Simulation summary

| compound | symmetry | system | functional | volume [Å³/atom] | measured |
|---|---|---|---|---|---|
| defect chalcopyrite ZnIn2Te4 | - | - | PET-OMAD-S (machine-learned potential) | 33 | - |
| Ag2PbP2O7 | P-1 | -3% uniaxial strain along [100] | PBEsol | 14 | unstrained Ag2PbP2O7 (P-1): volume = 14.17 Å³/atom (diffraction) |
| Nb2MoO6 | P42/mnm, #136 | -1.5% uniaxial strain parallel to [001] | r²SCAN | 11 | - |
| Hf2CN | Pmmn, #59 | - | PET-MAD-S 1.6 (machine-learned potential) | 12 | - |
| Li2GeTeO6 | R3, #146 | (0001) in-plane biaxial strain of +2% | PBE | 10 | - |
| AuAgPd2In2 | P-6m2, #187 | - | PBE | 18 | - |
| GaInAsSb | P3m1 | - | PBEsol | 28 | - |
| zinc-blende Si0.5Sn0.5 | - | - | GFN1-xTB (tight binding) | 27 | - |
| CuZr | Pm-3m, #221 | - | PBEsol | 17 | - |
| wurtzite CdS | - | -2.4% uniaxial strain parallel to [11-20] | Stillinger-Weber (force field) | 24 | unstrained CdS (P63mc): volume = 25.12 Å³/atom (diffraction) |
| Er3Cr3Ge2As | P21/m | - | PBE | 19 | - |
| ordered Zr0.75Ti0.25Se2 | I-42m, #121 | - | MACE-MPA-0 (machine-learned potential) | 24 | - |
| PbSnS2 | P21/c, #14 | - | LDA | 24 | - |
| purple plague (AuAl2) | - | - | PBE | 19 | volume = 18.00 Å³/atom (diffraction) |
| 3C-SiC | F-43m, #216 | - | PBE | 10 | volume = 10.35 Å³/atom (diffraction) |
| GaSe | C2/m, #12 | - | r2SCAN+D4 | 26 | GaSe (P63/mmc): volume = 24.24 Å³/atom (diffraction) |
| ordered NaCl0.5Br0.5 | R-3m, #166 | (10-10) in-plane biaxial strain of -1% | PBE | 25 | - |
| GeBi2Ga2Te7 | P-3m1, #164 | - | rVV10 | 32 | - |
| Sc3LaN | Pm-3m, #221 | - | WC | 20 | - |
| CaF2-type NiSi2 | - | (001) in-plane biaxial strain of +0.75% | PBE | 13 | unstrained NiSi2 (Fm-3m): volume = 13.17 Å³/atom (diffraction) |
| Pb2HfSnO6 | Amm2 | - | MACE-MPA-0+D3(BJ) (machine-learned potential) | 14 | - |
| MgZnO2 | P-6m2 | +0.8% uniaxial strain along [0001] | revPBE+D3(BJ) | 11 | - |
| TiTaC2 | P4/mmm | - | MACE-MPA-0 (machine-learned potential) | 11 | - |
| MnAs | Fm-3m, #225 | - | r²SCAN | 18 | MnAs (Pnma): volume = 16.73 Å³/atom (diffraction) |
| 10H-ZnS | - | +1.5% uniaxial strain parallel to [11-20] | Stillinger-Weber (force field) | 20 | unstrained ZnS (10-layer polytype, P63mc): volume = 19.76 Å³/atom (diffraction) |
| In3GaAlP2As3 | Cm | - | rSCAN | 25 | - |
| ordered CdSe0.2Te0.8 | I4/mmm, #139 | under 3 GPa pressure | PBEsol | 25 | - |
| HfGe3O8 | Immm, #71 | - | r²SCAN | 10 | - |
| Li2NbSbO6 | R3, #146 | R3 ordering, 54% unlike pairs | LDA | 11 | - |
| GaAl2P3 | C222, #21 | (010) in-plane biaxial strain of -1% | PBEsol | 20 | - |
| ZrMoC2 | P4/mmm, #123 | (001) in-plane biaxial strain of -1.5% | r²SCAN | 11 | - |
| ordered CoGe0.25Si0.75 | P21, #4 | +2.4% uniaxial strain parallel to [010] | GFN1-xTB (tight binding) | 13 | - |